DFT results

We ran HSE06 on Bi2Sb2Te3Se3 (space group R3m, #160) and found that its theoretical band gap is 0.58 eV.
In the lab, Mn3Si (Fm-3m) shows a band gap of 0 eV (a metal, no gap). When Mn3Si (space group I4/mmm, #139) is calculated with r²SCAN, the theoretical band gap is 0.00 eV.
We ran r2SCAN+rVV10 on a (1 0 0)-oriented Y2TeSe2 surface (space group Pnma, #62) and found that its ionization energy is 5.61 eV.
When a (1 1 0)-oriented Sm2W3Si4 surface (space group P21/c, #14) is calculated with r²SCAN, the work function is 2.68 eV.
When YIn3 (Pm-3m) is measured, the volume is 24.33 Å³/atom (diffraction). We ran PBEsol on AuCu3-type YIn3 (space group Pm-3m) and found that its volume is 23.8 Å³ per atom.
When Sc8Zr24Si (space group P4/mmm, #123) (no spin) is calculated with r²SCAN, the density is 5.54 g/cm³, the cohesive energy is 5.21 eV/atom and the states at Fermi level is 1.203 per eV per atom.
We ran r2SCAN+rVV10 on BaSrInSbO6 (space group F-43m, #216) and found that its bulk modulus is 158 GPa.
We ran r2SCAN+U on the (001) surface of Rb2V3O8 (space group P4bm) (remark: may be polar) and found that its surface energy is 0.41 J/m².
We ran r²SCAN on a (1 0 1)-oriented CuAu-type NiPt surface (remark: on (101), S next to Ni, H to Pt) and found that its barrier to splitting adsorbed H2S in r2SCAN is 0.09 eV and its transition-state energy for splitting H2S in r2SCAN is -0.482 eV.
Experiment gives Ag2SiS3 (P21/c) a density of 4.3988 g/cm³ (monoclinic, calculated from X-ray cell). When Ag2SiS3 (space group P21/c) is calculated with r2SCAN+D4, the density is 4.48 g/cm³ and the energy above competing phases is 4 meV/atom.
We ran r²SCAN on AgCu7Ga8O16 (space group P1, #1) and found that its volume is 12.3 Å³ per atom.
We ran r²SCAN on a (1 1 0)-oriented Y2Cd surface (space group I4/mmm, #139) (remark: on (110), next to Y) and found that its barrier to splitting adsorbed CH4 in r2SCAN is 0.74 eV, its barrier to splitting gaseous CH4 in r2SCAN is 0.568 eV, its energy of CH4's fragments side by side in r2SCAN is -1.13 eV and its transition-state energy for splitting CH4 in r2SCAN is 0.57 eV.
When a (1 0 1)-oriented fct CoPt surface is calculated with r²SCAN, the work function is 5.06 eV.
We ran the study of doping limits (r2SCAN+rVV10, against HSE06's band edges) on MgGa2Se4 (space group R-3m) and found that its n-type doping limit below the conduction-band bottom is 0.031 eV and its p-type doping limit above the valence-band top is 0.24 eV.
When AgMgCdInTe4 (space group I-4) is calculated with r2SCAN+rVV10, the formation energy is -0.54 eV per atom.
When La5Bi3 (space group P63/mcm) is calculated with r²SCAN, the formation energy is -1.00 eV per atom.
When Zr3CSb (space group Cmcm, #63) is calculated with r²SCAN, the bulk modulus is 142 GPa.
When TbMn2Si2 (space group I4/mmm, #139) is calculated with r²SCAN, the bulk modulus is 84 GPa.
When YBi7Ge8Te20 (space group P3m1, #156) is calculated with r2SCAN+D4, the density is 6.79 g/cm³ and the energy above competing phases is 49 meV/atom.
When Ca8Mn15CoSb16 (space group Cm, #8) is calculated with r2SCANh, the magnetic moment is 0.20 μB per atom.
We ran r²SCAN on MAX-phase Ti2GaN and found that its shear modulus is 121 GPa and its Young's modulus is 294 GPa.
When a (2 1 0)-oriented orthorhombic La2TiO5 surface is calculated with band alignment (HSE06, as a correction to r2SCAN), the barrier for electrons from cubic SiC by HSE06 is 2.86 eV, the barrier for holes from cubic SiC by HSE06 is 0.11 eV and the limiting barrier from cubic SiC by HSE06 at the most stable face is 0.11 eV.
We ran r2SCAN+D4 on Ge2S (space group Cmcm, #63) and found that its magnetic moment is 0.00 μB per atom.
We ran the study of a defect (r2SCAN, along one configuration coordinate) on C at the N position (C_{N}) in wurtzite AlN and found that its defect's Huang-Rhys factor is 7.7 and its room-temperature width of the acceptor's emission band is 0.565 eV.
When Ag2CdIn2S5 (space group C2221, #20) is calculated with r²SCAN, the shear modulus is 15 GPa and the Young's modulus is 42 GPa.
When NbCu (space group Pmmn, #59) is calculated with r2SCAN+rVV10, the volume is 15.0 Å³ per atom.
We ran HSE06 on BaSr2(PO4)2 (space group R-3m) and found that its theoretical least direct gap is 7.54 eV and its theoretical band gap with spin-orbit coupling is 7.36 eV.
We ran r2SCAN+rVV10 on GaSe (space group P-6m2, #187) and found that its magnetic moment is 0.00 μB per atom.
We ran r2SCAN+D4 on a (2 0 -1)-oriented Ta2Te3 surface (space group C2/m, #12) and found that its work function is 4.78 eV.
We ran r²SCAN on a (1 0 0)-oriented Sc3PbC surface (space group Pm-3m, #221) and found that its surface energy is 1.28 J/m².
When a (1 0 1)-oriented Zr2V2C3 surface (space group C2/m, #12) is calculated with r²SCAN, the work function is 3.70 eV.
When Rb3Hg2Cl2F5 (space group I4/mmm, #139) is calculated with r²SCAN, the shear modulus is 12 GPa and the Young's modulus is 33 GPa.